| Crystal | Symmetry | System | Theory | Calculated E_gap [eV] | measured |
|---|---|---|---|---|---|
| CrWB8 | Pmn21 | - | hybrid DFT (HSE06) | 0.00 | - |
| orthorhombic C5H3I2N | Fmm2 | +0.75% uniaxial strain along [100] | HSE06+D3 | 4.17 | - |
| dehydroxylated pyrophyllite (Al2O11Si4) | P-1 | - | rev-vdW-DF2 | 4.06 | - |
| trigonal AsGa6P2Sb3 | P3m1 | on the lattice of Al6P2AsSb3 | PBEsol+D3(BJ) | 0.00 | - |
| Be4FeGe | F-43m | - | hybrid DFT (HSE06) | 0.00 | - |
| rhombohedral AlTe6Y3 | R-3 | at 4 GPa | hybrid DFT (HSE06) | 0.65 | - |
| trigonal Fe2In | P-3m1 | on the lattice of Fe2Al | PBEsol+DMFT | 0.00 | - |
| trigonal Al3NiRh | P3m1 | - | hybrid DFT (HSE06) | 0.00 | - |
| tetragonal Ga4PtSr2Zn3 | P-4m2 | - | WC | 0.00 | - |
| MoRh | P4/mmm | - | DFT (r2SCAN) | 0.00 | MoRh (phase not stated): band gap 0 eV (a metal, no gap) |
| delta-gallium monoselenide | - | +3.6% shear strain between [11-20] and [0001] | DFT-LDA | 0.81 | GaSe (P63mc): band gap 3.5 eV (film, 1 layer, 77 K, scanning tunnelling spectroscopy) |
| orthorhombic BiIn4P2Sb | Pmm2 | -1.5% uniaxial strain along [100] | PBEsol+D3(BJ) | 0.00 | - |